{"compound": "AsP", "space_group": "C2", "system": "sheet, 2 layers", "experimental value": "bulk P0.5As0.5 (alloy, Cmce): band gap 0.26 eV (absorption edge from polarised infrared reflection)", "method": "PBE+D3(BJ)", "calculated band gap [eV]": 0.26}
{"compound": "CaZn2As2 (10-11) surface", "space_group": "P-3m1", "system": "d_slab = 9.7 Å", "method": "HSE06@PBE", "calculated band gap [eV]": 1.50}
{"compound": "InGaTe2", "space_group": "P63mc", "method": "PBE+D4", "remark": "doubtful: the gap is so narrow that the bands may be crossed or inverted", "calculated band gap [eV]": 0.05}
{"compound": "HfPt3Se4Te4", "space_group": "P3m1", "system": "nanosheet, 1L nanosheet", "method": "DFT-r2SCAN", "calculated band gap [eV]": 0.53}
{"compound": "LiBiO3", "space_group": "R-3", "experimental value": "LiBiO3 (Pccn): optical gap 1.63 eV (diffuse reflectance)", "method": "HSE06@PBE", "calculated band gap [eV]": 2.45}
{"compound": "Mn3Zn2Al (110) surface", "space_group": "P4/mmm", "system": "d_slab = 3.9 Å", "method": "DFT-PBE", "calculated band gap [eV]": 0.00}
{"compound": "AgIn2", "system": "film with its surfaces parallel to the (101) planes, t ≈ 9 Å, outermost In atoms replaced with Mg", "method": "PBE+D3(BJ)", "calculated band gap [eV]": 0.00}
{"compound": "AuCuSn2 (10-10) surface", "space_group": "P-3m1", "system": "d_slab = 7.3 Å", "method": "r²SCAN+rVV10+SOC", "calculated band gap [eV]": 0.00}
{"compound": "PdAuSn2", "system": "film with its surfaces parallel to the (10-10) planes, t ≈ 15 Å, outermost Sn atoms replaced with Bi", "method": "DFT-r2SCAN", "calculated band gap [eV]": 0.00}
{"compound": "rock-salt YS", "space_group": "Fm-3m", "system": "(001) surface, 11.1 Å film", "experimental value": "bulk YS (Fm-3m): band gap 0 eV (a metal, no gap)", "method": "LDA (VWN)", "calculated band gap [eV]": 0.00}
{"compound": "SnSiP2", "system": "sheet", "method": "PBE0@PBE", "calculated band gap [eV]": 2.61}
{"compound": "Ruddlesden–Popper KLaTiO4 (100) surface", "system": "d_slab = 3.8 Å", "experimental value": "bulk KLaTiO4 (P4/nmm): band gap 4.09 eV (powder)", "method": "DFT-r2SCAN", "calculated band gap [eV]": 3.94}
{"compound": "SiC (carborundum)", "space_group": "Pmma", "experimental value": "SiC (3C): band gap 2.3 eV (indirect; same value listed for 0 K and room temperature)", "method": "DFT-r2SCAN", "calculated band gap [eV]": 0.00}
{"compound": "CoNi", "space_group": "R-3m", "method": "WC", "calculated band gap [eV]": 0.00}
{"compound": "VZn3 (111) surface", "space_group": "Pm-3m", "system": "d_slab = 6.5 Å", "method": "AM05", "calculated band gap [eV]": 0.00}
{"compound": "In2SeS", "space_group": "R3m", "system": "nanosheet, 4-layer slab", "method": "HSE06@PBE", "calculated band gap [eV]": 1.31}